Computed values

formula; space group; functional; remark; formation enthalpy [eV/atom]; measured
Mg2Sr; P6_3/mmc, No. 194; DFT-PBE; doubtful: it includes the strain energy of another functional's geometry; -0.09; formation enthalpy -21.4 kJ/mol